Simulation summary

ZrRhIn (Pnma) was studied in r2SCAN meta-GGA, where its plasma energy ħω_p equals 3.00 eV, its root-mean-square Fermi velocity equals 3.70 ×10⁵ m/s, its interconnect figure of merit ρλ equals 21.5 ×10⁻¹⁶ Ω m², its minimum plasma frequency equals 2.56 eV, its highest plasma frequency ωp in any direction equals 3.21 eV and its ρλ along the most favorable axis equals 18.9 ×10⁻¹⁶ Ω m².
CaIr₂Zn₄ (I4/mmm) was studied in r2SCAN meta-GGA, where its C_abs/V of a small sphere in water (400–700 nm) equals 26 μm²/μm³ and its C_abs/V of a small sphere in water (700–1350 nm) equals 6.0 μm²/μm³.
Zr₆PtIn₂ (P6̄2m) was studied in r2SCAN meta-GGA, where its C11 equals 176 GPa, its C12 equals 79.3 GPa, its C13 equals 71.8 GPa, its C33 equals 162 GPa and its C44 equals 57.9 GPa.
Within r²SCAN+U, Rb₄CuCd₃F₁₂ (I4/mmm) is found to have a zz component of the Rb electric-field-gradient tensor in its principal axis system of -2.06 ×10²¹ V/m², a Rb quadrupolar asymmetry parameter ηQ of 0.26, an absolute value of eQV_zz/h at the rubidium nucleus of 6.64 MHz, a highest pure quadrupole resonance frequency of rubidium of 3.36 MHz, a zz component of the Cu electric-field-gradient tensor in its principal axis system of 30.3 ×10²¹ V/m² and a Cu quadrupolar asymmetry parameter ηQ of 0.00.
Within r2SCAN meta-GGA, BaAuSn₂ (Cmcm) is found to have an average Bader charge of Ba of 1.23 e, an average Bader charge of Au of -1.12 e and an average Bader charge of Sn of -0.05 e.
Within r2SCAN meta-GGA, gallium fluoride (Pm3̄m) is found to have a zz component of the Ga electric-field-gradient tensor in its principal axis system of 0.00 ×10²¹ V/m², a zz component of the F electric-field-gradient tensor in its principal axis system of 16.8 ×10²¹ V/m² and a F quadrupolar asymmetry parameter ηQ of 0.00.
Within r²SCAN+rVV10 shifted to the HSE06 gap, RbTlS (Pnma) is found to have a refractive index na at 589 nm of 2.49, a nb(589 nm) of 2.53 and a refractive index n in the crystallographic c direction at λ = 589 nm of 2.52.
Within r2SCAN meta-GGA, IrCu₂Zn₈ (Immm) is found to have a width of the energy range where the principal components of Re ε differ in sign of 0.00 eV and a mean ε2 over 800–2500 nm (interband only, no Drude term) of 40.
Within r2SCAN meta-GGA, SmRhSn (P6̄2m) is found to have an average Bader volume per Sm atom of 18.3 Å³, an average Bader volume per Rh atom of 23.3 Å³ and an average Bader volume per Sn atom of 23.4 Å³.
Within HSE06 hybrid DFT, Mn₄O₇F (Pc) is found to have a computed minimum direct band gap of 0.26 eV.
Within r2SCAN meta-GGA, InHfF₅ (P2₁/c) is found to have a formation energy per atom of -3.44 eV/atom.
copper sulfate (P4̄2c) was studied in r²SCAN+U, where its volume equals 12.9 Å3/atom. As measured, CuSO4 (Pnma) has a volume of 11.27 Å³/atom (100 K, diffraction).